Computed values

YCrWO6 (Pna21) by HSE06 → calculated least direct gap 3.70 eV, calculated band gap with spin-orbit coupling 3.48 eV
MoAm<sub>2</sub>Ra<sub>3</sub>O<sub>9</sub> (No. 164) by HSE06 → calculated least direct gap 0.56 eV
NiP<sub>2</sub>O<sub>7</sub> (No. 2) by r²SCAN+U → calculated least direct gap 0.36 eV
RaAmP<sub>2</sub>O<sub>8</sub> (No. 15) by HSE06 → calculated least direct gap 2.07 eV
Ca<sub>3</sub>Rh<sub>2</sub>Se<sub>6</sub>O<sub>18</sub> (No. 167) by r2SCAN → calculated least direct gap 2.18 eV
PbNa<sub>2</sub>At<sub>4</sub> (No. 65) by r²SCAN+rVV10 → calculated least direct gap 2.79 eV, calculated band gap with spin-orbit coupling 1.78 eV, calculated least direct gap with spin-orbit coupling 1.81 eV
CuCeTlS<sub>3</sub> (No. 63) by HSE06 → calculated least direct gap 1.64 eV, calculated band gap with spin-orbit coupling 1.39 eV, calculated least direct gap with spin-orbit coupling 1.53 eV
PON (Cc) by HSE06 → calculated least direct gap 6.64 eV, calculated band gap with spin-orbit coupling 6.36 eV
CoCs<sub>2</sub>Br<sub>2</sub>F<sub>2</sub> (No. 12) by HSE06 → calculated least direct gap 4.72 eV
paraelectric tin hypothiodiphosphate by GW (G0W0 from r²SCAN) → calculated least direct gap 2.98 eV, quasiparticle weight at valence top 0.77, quasiparticle weight at conduction bottom 0.79, calculated band gap with spin-orbit coupling 2.79 eV, calculated least direct gap with spin-orbit coupling 2.95 eV
C<sub>18</sub>H<sub>20</sub>N<sub>8</sub>NiO<sub>2</sub> (No. 2) by HSE06 → calculated least direct gap 3.73 eV, calculated band gap with spin-orbit coupling 3.59 eV
AlRb<sub>2</sub>CsAs<sub>2</sub> (No. 72) by HSE06 → calculated least direct gap 1.01 eV, calculated band gap with spin-orbit coupling 1.01 eV
Mn<sub>2</sub>SrK<sub>3</sub>Cl<sub>9</sub> (No. 164) by r²SCAN+U+rVV10 → calculated least direct gap 4.71 eV
RuTiSr<sub>2</sub>O<sub>6</sub> (No. 225) by HSE06 → calculated least direct gap 1.47 eV
lithium tellurate (No. 91) by GW (G0W0 from r²SCAN) → calculated least direct gap 5.57 eV, quasiparticle weight at valence top 0.78, quasiparticle weight at conduction bottom 0.83, calculated band gap with spin-orbit coupling 5.56 eV, calculated least direct gap with spin-orbit coupling 5.58 eV
ZnCuRbF<sub>6</sub> (No. 74) by HSE06 → calculated least direct gap 2.63 eV
W<sub>2</sub>Tl<sub>3</sub>NaO<sub>8</sub> (No. 164) by HSE06 → calculated least direct gap 4.83 eV, calculated band gap with spin-orbit coupling 4.26 eV, calculated least direct gap with spin-orbit coupling 4.63 eV
FeCoF<sub>4</sub> (No. 14) by r²SCAN+U → calculated least direct gap 2.80 eV
BaGeTeO<sub>6</sub> (No. 188) by GW (G0W0 from r²SCAN) → calculated least direct gap 6.17 eV, quasiparticle weight at valence top 0.78, quasiparticle weight at conduction bottom 0.84, calculated band gap with spin-orbit coupling 5.86 eV, calculated least direct gap with spin-orbit coupling 6.16 eV
CuNa<sub>2</sub>F<sub>6</sub> (No. 14) by HSE06 → calculated least direct gap 2.22 eV
Ga<sub>3</sub>KBr<sub>8</sub> (No. 12) by HSE06 → calculated least direct gap 4.10 eV, calculated band gap with spin-orbit coupling 4.04 eV
Cs2ThBr8 (C2/m) by HSE06 → calculated least direct gap 3.30 eV, calculated band gap with spin-orbit coupling 3.22 eV, calculated least direct gap with spin-orbit coupling 3.27 eV
Tl<sub>5</sub>SeBr<sub>2</sub>F (No. 36) by r²SCAN+rVV10 → calculated least direct gap 1.81 eV, calculated band gap with spin-orbit coupling 1.40 eV
CeAgCs<sub>2</sub>I<sub>6</sub> (No. 225) by HSE06 → calculated least direct gap 3.95 eV
BiYO<sub>3</sub> (No. 12) by HSE06 → calculated least direct gap 3.94 eV, calculated band gap with spin-orbit coupling 3.10 eV, calculated least direct gap with spin-orbit coupling 3.79 eV [experiment: BiYO3 (defective fluorite-type cubic, Fm-3m): smallest direct gap 3.6 eV (film, spectroscopic ellipsometry and optical transmission)]
Sr<sub>4</sub>GeTe<sub>5</sub> (No. 79) by HSE06 → calculated least direct gap 2.75 eV, calculated band gap with spin-orbit coupling 2.29 eV, calculated least direct gap with spin-orbit coupling 2.65 eV
C22H18Cu4I4N4S2 (P-1) by HSE06 → calculated least direct gap 2.24 eV, calculated band gap with spin-orbit coupling 2.08 eV, calculated least direct gap with spin-orbit coupling 2.16 eV
RbAtF (No. 139) by HSE06 → calculated least direct gap 1.92 eV, calculated band gap with spin-orbit coupling 1.21 eV, calculated least direct gap with spin-orbit coupling 1.21 eV
Sc<sub>2</sub>Sr<sub>3</sub>O<sub>5</sub>Te (No. 123) by HSE06 → calculated least direct gap 3.37 eV, calculated band gap with spin-orbit coupling 3.09 eV, calculated least direct gap with spin-orbit coupling 3.09 eV
SrI2 (Pbca) by r²SCAN+rVV10 → calculated least direct gap 4.43 eV, calculated band gap with spin-orbit coupling 4.10 eV
Ce<sub>3</sub>Si<sub>2</sub>S<sub>8</sub>I (No. 15) by r2SCAN → calculated least direct gap 0.94 eV, calculated band gap with spin-orbit coupling 0.87 eV [experiment: band gap 2.92 eV (monoclinic)]
silver aluminum diselenide (No. 156) by r2SCAN → calculated least direct gap 1.59 eV [experiment: AgAlSe2 (chalcopyrite, I-42d): band gap 2.55 eV]